Se (Cmcm) / r2SCAN+D3(BJ) / theoretical smallest direct gap: 1.056 eV [experimental value: Se (P3221): smallest direct gap 1.95 eV (at an unstated temperature)]